Simulation summary

* Pb2P2Te5 (P-3m1): rVV10 lowest optical phonon at the zone centre (negative if imaginary) -67.66 cm⁻¹
* rhombohedral PbSnO₃ (R3̄): evGW0@PBEsol computed band gap 4.5 eV; vs observed: PbSnO3 (Fd-3m): band gap 2.8 eV (powder, UV-vis diffuse reflectance)
* trigonal In₂AlNSb₂ (P3m1): HSE lowest optical phonon at the zone centre (negative if imaginary) 31.23 cm⁻¹
* rhombohedral BeCdZn₂S₄ (R3m): HSE computed smallest direct gap 2.870 eV
* tetragonal LaScP₂ (P4/mmm): PET-MAD-S 1.6 (machine-learned potential) formation energy -1.6 eV per atom
* Rb2NaZnF6 (Fm-3m): rMS-RPBEl (remark: doubtful: the average over energy may be far from the value at the Fermi level itself, and can even change the other way) density of states within about 0.2 eV of the Fermi level 0.913 states/eV per atom
* rhombohedral SrGaB₂O₆ (R3̄): r²SCAN density of states within about 0.4 eV of the Fermi level 0.552 states/eV per atom
* orthorhombic SrGa₂Al₄ (Cmmm): PET-OMAD-S (machine-learned potential) shear modulus (Hill average) 20.20 GPa, Young's modulus (Hill average) 54.32 GPa, Poisson's ratio (Hill average) 0.345, longitudinal speed of sound in a polycrystal 4.570 km/s, transverse speed of sound in a polycrystal 2.225 km/s, elastic Debye temperature 276.6 K
* V5MoN6 (P-62m): GGA-PBEsol formation energy -1.3 eV per atom
* monoclinic ordered Zn₀.₅Hg₀.₅Se (Cm): PET-OMat-S+D3(BJ) (machine-learned potential) formation energy -0.4 eV per atom
* trigonal In₃GaNAs₃ (P3m1): r²SCAN density of states within about 0.2 eV of the Fermi level 0.080 states/eV per atom
* MgIr2Sn2 (P-3m1), +1.5% biaxial strain in the (11-20) plane: LDA (VWN) density of states within about 0.2 eV of the Fermi level 0.407 states/eV per atom